First-principles data

1. monoclinic WIrRh(010) surface [P21/m, #11], 8.7 Å thick film: HSE06 work function 5.14 eV
2. hexagonal Fe3AlSi2 [P6/mmm, #191]: HISS magnetic moment 1.04 μB/atom
3. IrRhCoAl3 [P4mm], (110) surface, 6.2 Å film: r2SCAN density of states within about 0.2 eV of the Fermi level 0.440 states/eV per atom, spin polarisation near the Fermi level -10.34 %, largest spin moment on one atom 1.156 μB
4. anatase hafnia(110) surface [I41/amd, #141], 5.6 Å thick film: HSE06@PBE calculated band gap 5.51 eV [measured: bulk HfO2 (P21/c): band gap 5.9 eV]
5. tetragonal AgSbH4F2 [I4/mmm, #139]: PBEsol (remark: doubtful: the cell and its end members may not have kept one structure) energy of mixing from AgSbF6 and AgSbH6 in the Fm-3m structure 2.046 meV/atom
6. SrMgPd, (100) film, about 8 Å thick: SCAN+rVV10 work function 3.68 eV
7. tetragonal NbRu5Si4(110) surface [P4/mmm, #123], 4.1 Å thick film: HSE06 calculated band gap 0.00 eV
8. BaZnO2 [Pna21], (110) surface, 9.6 Å film: PBEsol surface energy 0.66 J/m2
9. monoclinic Mg3Tl4Al2 [C2/m, #12]: r²SCAN+rVV10 density of states within about 0.4 eV of the Fermi level 0.364 states/eV per atom
10. monoclinic YCoF5 [C2/c, #15]: r²SCAN+rVV10 calculated widest gap near the Fermi level 1.727 eV, calculated gap between filled and empty levels 1.727 eV
11. cubic VMnAl2(110) surface [F-43m, #216], 8.3 Å thick film: HLE16 (remark: doubtful) work function 5.00 eV
12. tetragonal VPd3Au12 [P4/mmm, #123], neutral Pd_Au center (site 2 of 5), 32-atom supercell, referenced to the pure elements: PBEsol formation energy -0.14 eV
13. rhombohedral CoPdNi5(11-20) surface [R3m, #160], 3.8 Å thick film: r2SCAN calculated band gap 0.00 eV
14. pyrite-type GeN2 [Pa-3, #205], Ni_N center, substituted fraction x = 1/16: mBJ net spin moment of the cell 1 μB, largest spin moment on one atom 0.604 μB
15. monoclinic NbV6Mo2 [C2/m, #12]: r2SCAN shortest distance between two atoms 2.562 Å
16. orthorhombic bismuth(III) telluride (Bi2Te3) [Pnma, #62], nanosheet, 2 ML: rVV10 electron affinity 4.40 eV [measured: Bi2Te3 (R-3m): electron affinity 5.2 eV]
17. elemental silver (Ag), (311)-oriented film, with a thickness of about 10 Å: PBEsol lattice constant a 2.866 Å, lattice constant b 9.504 Å, mean distance to the nearest neighbour 2.803 Å, height between the outermost atoms 8.342 Å
18. CaPd2Zn2 [I4/mmm], neutral Pd vacancy (4-fold site), 30-atom cell, from the pure elements: r²SCAN+SOC (remark: doubtful: it includes the strain energy of another functional's geometry) formation energy 1.63 eV
19. orthorhombic iron diantimonide (FeSb2) [Pnnm, #58], (010) facet, 9.7 Å thick film: PBEsol work function 4.66 eV
20. rhombohedral GeBi2S2Te2 [R3m, #160]: optB88-vdW calculated band gap 0.67 eV
21. tetragonal BaRh2Zn2(100) surface [I4/mmm, #139], 6.7 Å thick film: HISS (remark: doubtful: it includes the strain energy of another functional's geometry) surface energy 1.10 J/m2
22. orthorhombic MgPb2SSe2(010) surface [Imm2, #44], 8.8 Å thick film: PET-OMat-S (machine-learned potential) surface energy 0.20 J/m2
23. cubic Mg2Rh6C [Fm-3m, #225], P_C center, substituted fraction x = 1/4: LDA density of states within about 0.4 eV of the Fermi level 0.809 states/eV per atom
24. orthorhombic FePd6Au5(010) surface [Cmmm, #65], 11.9 Å thick film: PBEsol mean distance to the nearest neighbour 2.713 Å, distance between the film's outermost nuclei 10.01 Å, shortest distance between two atoms 2.627 Å